First-principles data

NbS2 (R-3m), at 1.5 GPa by r2SCAN+rVV10 -> theoretical bandgap 0.00 eV; vs experiment: NbS2 (2H, P63/mmc) at ambient pressure: band gap = 0 eV (a metal, no gap)
enargite-type Cu3PS4, +1.6% biaxial strain parallel to (001), zero out-of-plane strain by B3PW91 -> theoretical bandgap 2.56 eV
MgZn4Se2STe2 (#8) by HSE -> theoretical bandgap 2.14 eV
hcp Ag by SCAN -> theoretical bandgap 0.00 eV; vs experiment: Ag (Fm-3m): band gap = 0 eV (a metal, no gap)
Pb6S3Se2Te (#156) by GGA-PBEsol -> theoretical bandgap 0.75 eV
Ir-Pd compound IrPd (#123) by r²SCAN -> theoretical bandgap 0.00 eV
Zn2Sn2As3Sb (#5), under biaxial strain of -2.4% in the (001) plane by mBJ -> theoretical bandgap 0.55 eV
gadolinium potassium oxide (GdKO2) (#166) by HSE -> theoretical bandgap 2.14 eV
RbKAgNbO4 (I-4) by SCAN+rVV10 -> theoretical bandgap 2.51 eV
AlIn2Te2S2 (Cm) by BEEF-vdW -> theoretical bandgap 0.00 eV
tin oxide (SnO2) (#70) by HSE -> theoretical bandgap 3.35 eV; vs experiment: SnO2 (rutile, P42/mnm): band gap = 3.62 eV (298 K)
lithium mercury aluminum selenide (LiHg2AlSe4) (#82) by HSE -> theoretical bandgap 1.83 eV
Sr2Cu2InSi (P4mm), on the lattice of Sr2Ir2InSi by HSEsol+SOC -> theoretical bandgap 0.00 eV
indium aluminum telluride (InAlTe3) (#36) by HSE06+D3(BJ) -> theoretical bandgap 1.03 eV
Ba-Sr-Al compound BaSr3Al8 (#156) by DFT-LDA -> theoretical bandgap 0.00 eV
V4In3 (P6/mmm) by MS0 (remark: not the ground state; doubtful) -> theoretical bandgap 0.00 eV
Cu2ZnGeSe3Te (Cm) by SCAN -> theoretical bandgap 0.00 eV
ZnPb3S3Se (#160), fixed SnPb3S3Se cell by LAK (remark: doubtful: a control may not isolate what it is meant to, or may not be quite as described) -> theoretical bandgap 1.10 eV
cesium bromide (CsBr) (#194), initialized in the wurtzite phase by SCAN+rVV10 -> theoretical bandgap 4.51 eV; vs experiment: CsBr (CsCl type, Pm-3m): band gap = 7.3 eV (mostly low-temperature values)
Ba2InO3Cl (#129) by vdW-DF-C09 -> theoretical bandgap 2.02 eV
Lu-Zr-Ag compound Lu2Zr2Ag (#139), fixed Sc2Zr2Ag cell by rev-vdW-DF2 -> theoretical bandgap 0.00 eV
RuPt (P4/mmm), +6.75% shear strain between [100] and [001] by rSCAN -> theoretical bandgap 0.00 eV
SrCaCdAsSb (#36), under uniaxial strain of -2% in the [100] direction by HSE -> theoretical bandgap 1.11 eV
SnHf2SiO8 (#65), fixed SnGe2SiO8 cell by r2SCAN0 -> theoretical bandgap 5.36 eV
barium lead titanium oxide (BaPbTi2O6) (#25) by DD-RSH-CAM -> theoretical bandgap 4.19 eV
palladium indium oxide (PdInO2) (#166) by HSE12 -> theoretical bandgap 0.00 eV
Ni-Cu-In compound NiCuIn (#74) by HISS -> theoretical bandgap 0.00 eV
calcium silver indium sulfide (Ca2AgInS4) (#8) by HSE -> theoretical bandgap 1.47 eV
Hg4Br3Cl3I2 (#42) by HISS -> theoretical bandgap 2.39 eV
Mg5ZnO6 (R32), -0.5% biaxial strain in the (0001) plane by HSE -> theoretical bandgap 4.46 eV
scandium cobalt carbide (ScCoC2) (#38) by WC -> theoretical bandgap 0.00 eV
1T-ZrTe2, under uniaxial strain of +2% in the [11-20] direction by HSEsol -> theoretical bandgap 0.00 eV